Calculated properties

According to GGA-PBEsol, rhombohedral KTiPI (R3m) has a volume per atom of 25.9 Å³/atom. At the GGA-PBEsol level, tetragonal CuAl$_{2}$ (I4/mmm) shows a D(E) averaged from about 0.2 eV below to about 0.2 eV above E$_{F}$ of 0.340 states/eV per atom, a Fermi velocity averaged over the Fermi surface of 11.53 10⁵ m/s, a modulus of rigidity (Hill average) of 20.45 GPa, a VRH-averaged elastic modulus E of 57.58 GPa, an elastic modulus C$_{11}$ of 170.8 GPa and an elastic modulus C$_{12}$ of 84.85 GPa. In experiments on CuAl2 (I4/mcm), the shear modulus is 41.4 GPa (4.2 K, ultrasonic pulse-echo). In experiments on CuAl2 (body-centred tetragonal, I4/mcm), the Young's modulus is 105 GPa. At the PET-OMAD-S+D3(BJ) (machine-learned potential) level, ZrPtSe4 (P2/m) (remark: without LO-TO splitting) shows a top zone-centre optical mode of 261 1/cm. According to GGA-PBEsol, orthorhombic Co$_{2}$PtNi (Cmmm) (uniaxial strain ∥ [001]: -1.5%) has a longest center-to-vertex distance in the Ni coordination polyhedron of 2.554 angstrom and a mean ε$_{trans}$ of 0.382 %. According to RPBE, orthorhombic CuAsF$_{4}$ (Cmmm) (at 12 gigapascals) has a volume per atom of 12.7 Å³/atom. At the PET-OMat-S (machine-learned potential) level, tetragonal YbHfWO$_{6}$ (P4mm) (remark: without LO-TO splitting) shows a top zone-centre optical mode of 890 1/cm. At the GGA-PBE level, trigonal GeSi$_{5}$C$_{6}$ (P3m1) shows a calculated E$_{g}$^dir of 2.482 eV. According to GGA-PBEsol, tetragonal Cs$_{2}$RbI$_{3}$ (I4/mmm) (uniaxial strain ∥ [001]: -1.5%) has a cell parameter a of 5.346 angstrom, a unit-cell edge length c of 22.25 angstrom, a volumetric mass density of 3.824 g/cm^3, an average nearest-neighbor distance of 3.668 angstrom, a shortest Rb–X distance (X in the first shell) of 3.623 angstrom and a longest center-to-vertex distance in the Rb coordination polyhedron of 3.780 angstrom.